C14H32Br6P2Se [P-1] by r2SCAN+rVV10 -> elastic constant (C45) 1.3 GPa, elastic constant (C46) -0.6 GPa, elastic constant (C56) 0.6 GPa
MnSb<sub>2</sub>Te<sub>4</sub> [C2/m, No. 12] by r2SCAN+rVV10 -> elastic constant (C11) 53.7 GPa, elastic constant (C12) 26.5 GPa, elastic constant (C13) 14.5 GPa, elastic constant (C22) 68.5 GPa, elastic constant (C23) 15.0 GPa, elastic constant (C33) 35.3 GPa
Ba3Ag2In [Cmmm] by r²SCAN -> elastic constant (C44) 14.9 GPa, elastic constant (C55) 16.2 GPa, elastic constant (C66) 11.7 GPa
LaYCo2Ge4 [Amm2] by r²SCAN -> elastic constant (C11) 179 GPa, elastic constant (C12) 57.9 GPa, elastic constant (C13) 84.9 GPa, elastic constant (C22) 163 GPa, elastic constant (C23) 68.2 GPa, elastic constant (C33) 165 GPa
Ca2Zr7O16 [R-3] by r²SCAN -> elastic constant (C11) 306 GPa, elastic constant (C12) 124 GPa, elastic constant (C13) 124 GPa, elastic constant (C33) 303 GPa, elastic constant (C44) 99.8 GPa, elastic constant (C14) 0.7 GPa
Y<sub>2</sub>Cr<sub>4</sub>Ga<sub>3</sub>C<sub>3</sub> [C2/c, No. 15] by r²SCAN -> elastic constant (C44) 90.6 GPa, elastic constant (C55) 88.2 GPa, elastic constant (C66) 108 GPa, elastic constant (C15) -0.3 GPa, elastic constant (C25) 1.1 GPa, elastic constant (C35) -1.0 GPa
Hf<sub>2</sub>TiRu [P4/mmm, No. 123] by r²SCAN -> elastic constant (C11) 275 GPa, elastic constant (C12) 82.6 GPa, elastic constant (C13) 95.2 GPa, elastic constant (C33) 172 GPa, elastic constant (C44) 71.7 GPa, elastic constant (C66) 52.1 GPa
PtZn2Ga [P63/mmc] by r²SCAN -> elastic constant (C11) 221 GPa, elastic constant (C12) 134 GPa, elastic constant (C13) 75.4 GPa, elastic constant (C33) 208 GPa, elastic constant (C44) 40.1 GPa
Sb<sub>2</sub>O(SO<sub>4</sub>)(TeO<sub>3</sub>) [P-1, No. 2] by r²SCAN -> elastic constant (C24) 3.8 GPa, elastic constant (C25) 1.2 GPa, elastic constant (C26) -4.1 GPa, elastic constant (C34) 8.2 GPa, elastic constant (C35) -4.4 GPa, elastic constant (C36) 1.4 GPa
C<sub>16</sub>H<sub>24</sub>N<sub>6</sub>O<sub>8</sub> [P-1, No. 2] by r2SCAN+rVV10 -> elastic constant (C44) 20.1 GPa, elastic constant (C55) 26.3 GPa, elastic constant (C66) 7.3 GPa, elastic constant (C14) 10.9 GPa, elastic constant (C15) 17.0 GPa, elastic constant (C16) 6.7 GPa
CsBS3O11 [P21/c] by r²SCAN -> elastic constant (C44) 7.9 GPa, elastic constant (C55) 10.2 GPa, elastic constant (C66) 7.6 GPa, elastic constant (C15) -2.0 GPa, elastic constant (C25) 0.6 GPa, elastic constant (C35) -1.9 GPa
Cd<sub>2</sub>(AsO<sub>4</sub>)F [C2/c, No. 15] by r²SCAN -> elastic constant (C44) 33.4 GPa, elastic constant (C55) 34.7 GPa, elastic constant (C66) 24.1 GPa, elastic constant (C15) -6.8 GPa, elastic constant (C25) -3.1 GPa, elastic constant (C35) 9.9 GPa
HfZnGa [P-6m2] by r²SCAN -> elastic constant (C11) 241 GPa, elastic constant (C12) 66.8 GPa, elastic constant (C13) 88.4 GPa, elastic constant (C33) 188 GPa, elastic constant (C44) 106 GPa
Mg<sub>2</sub>Au<sub>3</sub>Al<sub>2</sub> [C2/m, No. 12] by r²SCAN -> elastic constant (C46) -9.3 GPa
Ti<sub>3</sub>Co<sub>2</sub>Au<sub>3</sub> [P-62m, No. 189] by r²SCAN -> elastic constant (C11) 289 GPa, elastic constant (C12) 124 GPa, elastic constant (C13) 95.7 GPa, elastic constant (C33) 224 GPa, elastic constant (C44) 62.6 GPa
Cu2MgO3 [Pmmn] by r²SCAN -> elastic constant (C11) 358 GPa, elastic constant (C12) 86.2 GPa, elastic constant (C13) 77.0 GPa, elastic constant (C22) 173 GPa, elastic constant (C23) 49.9 GPa, elastic constant (C33) 143 GPa
Ag<sub>5</sub>Ge [Cmmm, No. 65] by r²SCAN -> elastic constant (C11) 115 GPa, elastic constant (C12) 92.1 GPa, elastic constant (C13) 85.4 GPa, elastic constant (C22) 111 GPa, elastic constant (C23) 96.2 GPa, elastic constant (C33) 115 GPa
Ir<sub>2</sub>B<sub>3</sub> [P6<sub>3</sub>/mmc, No. 194] by r²SCAN -> elastic constant (C11) 370 GPa, elastic constant (C12) 237 GPa, elastic constant (C13) 198 GPa, elastic constant (C33) 816 GPa, elastic constant (C44) 124 GPa
In<sub>3</sub>AsSe<sub>6</sub> [P-1, No. 2] by r2SCAN+rVV10 -> elastic constant (C45) -1.3 GPa, elastic constant (C46) -0.3 GPa, elastic constant (C56) -2.5 GPa
L10 PdPt by r²SCAN -> elastic constant (C11) 339 GPa, elastic constant (C12) 152 GPa, elastic constant (C13) 191 GPa, elastic constant (C33) 266 GPa, elastic constant (C44) 77.8 GPa, elastic constant (C66) 37.3 GPa
Y3GaOS [P21/m] by r²SCAN -> elastic constant (C46) 2.2 GPa
Pb<sub>3</sub>FeF<sub>9</sub>·H<sub>2</sub>O [P-1, No. 2] by r2SCAN+U -> elastic constant (C45) -4.3 GPa, elastic constant (C46) -0.4 GPa, elastic constant (C56) 4.5 GPa
CH10AlFN2O6P2 [Cmcm] by r2SCAN+rVV10 -> elastic constant (C44) 21.6 GPa, elastic constant (C55) 3.9 GPa, elastic constant (C66) 7.4 GPa
pyrochlore Y<sub>2</sub>Ti<sub>2</sub>O<sub>7</sub> [Fd-3m, No. 227] by r²SCAN -> elastic constant (C11) 362 GPa, elastic constant (C12) 124 GPa, elastic constant (C44) 105 GPa; vs expt.: C11 329.5 GPa (single crystal, resonant ultrasound spectroscopy), C44 97.18 GPa (single crystal, resonant ultrasound spectroscopy)